Compound	Space group	System	Functional	Result	experimental value
ordered Hf0.5Ti0.5Si	Pmc21	uniaxially strained by -2% along [010]	DFT-PBEsol	lattice constant a 3.710 Å; lattice constant b 5.004 Å; lattice constant c 6.726 Å; density 7.515 g/cm³; mean distance to the nearest neighbour 2.505 Å; shortest distance from Ti to its first shell of neighbours 2.609 Å	-
CuAlF4	Cmmm	at p = 0.5 GPa	PBE+D3(BJ)	lattice constant a 6.828 Å; lattice constant b 7.369 Å; lattice constant c 2.858 Å; density 3.846 g/cm³; mean distance to the nearest neighbour 1.874 Å; shortest distance from Cu to its first shell of neighbours 2.172 Å	-
thortveitite-type In2Ge2O7	-	(010) in-plane biaxial strain of +2.4%	DFT-PBE	lattice constant a 6.927 Å; lattice constant b 8.718 Å; lattice constant c 5.129 Å; density 5.347 g/cm³; mean distance to the nearest neighbour 1.845 Å; shortest distance from Ge to its first shell of neighbours 1.755 Å	In2Ge2O7 (C2/m): a = 6.647, b = 8.773, c = 4.918 Å (300 K, X-ray diffraction, on the paper's own axes)
BaTi2SnS6	P4/mmm	at p = 0.5 GPa	DFT-PBE	lattice constant a 4.794 Å; lattice constant c 9.505 Å; density 4.136 g/cm³; mean distance to the nearest neighbour 2.574 Å; shortest distance from S to its first shell of neighbours 2.348 Å; longest distance from S to its first shell of neighbours 2.404 Å	-